DFT results

Co2VTa [P4/mmm, No. 123] by PET-OMat-S (machine-learned potential) → V/N 13 Å^3/atom
NiCoFe2 [R3m, No. 160] by PET-OMat-S (machine-learned potential) → V/N 11 Å^3/atom
ZrSiO4 [F-43m], -0.5% biaxial strain in the (110) plane by rigid-ion Morse (force field) → V/N 24 Å^3/atom [measured: unstrained ZrSiO4 (I41/amd): volume = 10.86 Å³/atom (diffraction)]
Ni3IrSi4 [R3, No. 146] by PET-OMat-S (machine-learned potential) → V/N 12 Å^3/atom
tetragonal tin monoxide, biaxially strained by +3% in the (001) plane by rev-vdW-DF2 → V/N 19 Å^3/atom [measured: unstrained SnO (P4/nmm): volume = 18.13 Å³/atom (296 K, diffraction)]
Al2Mo [I4/mmm, No. 139] by vdW-DF-C09 → V/N 15 Å^3/atom
Mo6PtAl [Pm-3], -1% uniaxial strain along [001] by DFT (PBEsol) → V/N 15 Å^3/atom
chromium sulfide bromide [Pmmn, No. 59], at a pressure of 4 GPa by DFT-LDA → V/N 19 Å^3/atom
Cr2SbTe [P-6m2, No. 187], biaxially strained by -1.2% in the (0001) plane by SevenNet-0 (machine-learned potential) → V/N 21 Å^3/atom
SnHfZr2Te8 [P2/m, No. 10] by WC → V/N 30 Å^3/atom
rock-salt hafnium carbide [Fm-3m, No. 225] by PBE+SOC → V/N 13 Å^3/atom
InBAs2 [P-4m2] by PET-OMAD-S (machine-learned potential) → V/N 20 Å^3/atom
Al4NiCo [R-3m, No. 166] by PET-OMat-S (machine-learned potential) → V/N 15 Å^3/atom
PdPtCo [P3m1, No. 156] by DFT (PBEsol) → V/N 14 Å^3/atom
Ti2Ga2SnGe [P4mm], -1% uniaxial strain along [110] by SevenNet-l3i5 (machine-learned potential) → V/N 18 Å^3/atom
Al2GaIn2Sb5 [Cm, No. 8], biaxially strained by -3% in the (001) plane by DFT (PBEsol) → V/N 30 Å^3/atom
c-boron nitride by rev-vdW-DF2 → V/N 6 Å^3/atom [measured: volume = 5.91 Å³/atom (diffraction)]
ZrTaCN [P3m1, No. 156], -2.4% axial strain in the [1-100] direction by PET-OMat-S (machine-learned potential) → V/N 12 Å^3/atom
Zn2MgO3 [Cm, No. 8], 50% unlike-species pairs, Cm ordering by DFT (PBEsol) → V/N 12 Å^3/atom
C15 LaNi2 [Fd-3m], +1% biaxial strain in the (111) plane by DFT (PBE) → V/N 17 Å^3/atom [measured: unstrained LaNi2 (Fd-3m): volume = 16.56 Å³/atom (diffraction)]
AlTa [R-3m, No. 166] by MACE-MPA-0 (machine-learned potential) → V/N 17 Å^3/atom
Sc3LuLa4O12 [P-1, No. 2] by DFT (PBEsol) → V/N 13 Å^3/atom
InGa4Sb5 [R3m], +1% biaxial strain in the (0001) plane by DFT (PBEsol) → V/N 30 Å^3/atom
GaScO3 [P63/mmc, No. 194] by DFT (PBEsol) → V/N 11 Å^3/atom
MnP-type FeAs [Pnma] by DFT (PBEsol) → V/N 13 Å^3/atom [measured: volume = 13.82 Å³/atom (diffraction)]
AlCuNi [F-43m, No. 216] by PET-OMat-S (machine-learned potential) → V/N 14 Å^3/atom
ordered Si0.5Ge2.5N4 [Pm, No. 6], biaxially strained by -0.75% in the (001) plane by DFT (r2SCAN) → V/N 12 Å^3/atom
AlIr [P3m1, No. 156], biaxially strained by -2% in the (0001) plane by DFT (PBE) → V/N 14 Å^3/atom
Cd5S4Se [R3m] by MACE-MPA-0 (machine-learned potential) → V/N 27 Å^3/atom
SnHf2SiO8 [Immm, No. 71] by DFT (r2SCAN) → V/N 11 Å^3/atom
Li3Na3Cl4I2 [P2/m, No. 10], biaxially strained by +3% in the (100) plane by DFT (PBEsol) → V/N 23 Å^3/atom
orthorhombic perovskite barium titanate by PBE+U → V/N 13 Å^3/atom [measured: volume = 12.87 Å³/atom (diffraction)]